Calculations on the (11-20) facet of ordered Sn2.5Ge0.5C2 (R3m) (d_slab = 7.5 Å) with BLYP yield an IP of 4.3 eV.
With PBE, we obtain for TaVO5 (Pmn2_1) a volume per atom of 13 Å^3/atom. Experiment gives TaVO5 (Pnma) a volume of 16.19 Å³/atom (diffraction).
Calculations on SnGe (R-3m) with PBE yield a formation energy from the elements of 0.0 eV/atom.
With PBEsol, we obtain for a neutral Sn vacancy defect in a sheet of TaSn2S5Se (supercell size: 36 atoms) a density of electronic states g(E) within roughly 0.4 eV on either side of the Fermi level of 0.147 states/eV per atom.
With LDA, we obtain for Al6P2NAs3 (P31m) a volume per atom of 19 Å^3/atom.
With PBEsol, we obtain for the (001) facet of rocksalt InN (Fm-3m) (d_slab = 11.6 Å) (remark: doubtful) a vacuum work function of 4.3 eV.
With PBEsol, we obtain for WC (Fm-3m) a density of electronic states g(E) within roughly 0.4 eV on either side of the Fermi level of 0.510 states/eV per atom.
Calculations on a Ge-on-As substitution in ilmenite-type LiAsO3 (R-3) (sublattice concentration 1/8) with RPBE+D3 yield a M_tot per cell of 1 μB and a max. atomic spin moment ms of 0.059 μB.
With vdW-DF-cx, we obtain for a Se-on-S substitution in NiS (P-3m1) (sublattice concentration 1/18) a density of electronic states g(E) within roughly 0.4 eV on either side of the Fermi level of 0.756 states/eV per atom.
With r2SCAN+D3(BJ), we obtain for Mg4I5Br3 (Cm) an average interlayer spacing of 6.768 Å.
Calculations on ordered In0.5Ga0.3Al0.2Sb (Pm) with PBE yield a volume per atom of 33 Å^3/atom.
With r²SCAN, we obtain for Ti2NbVO8 (P1) a net magnetization of 0.2 μ_B/atom.
With LDA, we obtain for the (110) facet of YSc3InN5 (I4mm) (d_slab = 4.6 Å) an electron affinity χ of 2.8 eV.
With PBE, we obtain for P substituting for Se (site 2 of 2) in Cd5Se2Te3 (R3m) (25% P) a unit cell dimension a of 4.519 Å, a c-axis lattice parameter of 56.27 Å, a mean dopant-site bond length (CN = 4) of 2.636 Å and a relative change in mean atomic volume of -1.268 %.
Calculations on a Pb-on-Bi substitution in ordered BiSbSe0.5Te2.5 (P-1) (sublattice concentration 1/6) with PBEsol+D3 (remark: doubtful: it includes the strain energy of another functional's geometry) yield a ΔE_sub of 0.0 eV.
Calculations on a N-on-S substitution (site 5 of 7) in ordered W0.5Mo0.5S1.75Te0.25 (P3m1) (sublattice concentration 1/21) with rVV10 (remark: doubtful) yield a ΔE_sub of 1.6 eV.
Calculations on a 2D slab of ordered In0.5Ga0.5S0.5Se0.5 (R3m) (1 layer thick) with HSE03 yield an IP of 6.3 eV.
With LDA, we obtain for a neutral Te vacancy defect (next to 3 Ga) in Ge2SbGaTe5 (P3m1) (supercell size: 36 atoms, reference: pure elements) an E_form of 1.1 eV.
Calculations on a 2D slab of TaSnS4 (P2/m) (1 layer thick) with LDA yield a vacuum work function of 5.8 eV.
With GFN1-xTB (tight binding), we obtain for a W-on-Mo substitution in NbMoSe4 (P-6m2) (sublattice concentration 1/4) a density of electronic states g(E) within roughly 0.4 eV on either side of the Fermi level of 0.562 states/eV per atom.
With PBEsol, we obtain for the (001) facet of fcc Ir (Fm-3m) (d_slab = 17.3 Å) a vacuum work function of 5.7 eV. In the lab, it shows a work function of 5.67 eV (fcc, single crystal, (001) face).
Calculations on chalcopyrite AgGaS2 (I-42d) with PBEsol (remark: doubtful) yield a c-axis lattice parameter of 10.57 Å. As measured, it has a = 5.75, c = 10.29 Å (chalcopyrite, 298 K).
Calculations on 2H delafossite CuInO2 with PBEsol+D3 yield a calculated Eg^dir of 0.494 eV.
With PBE, we obtain for a neutral Sc vacancy defect in ordered Sc0.5Al0.5N (R-3m) (supercell size: 28 atoms) a mean outward NN displacement Δr around the defect of 0.086 Å and a maximum host-atom displacement Δr_max of 0.092 Å.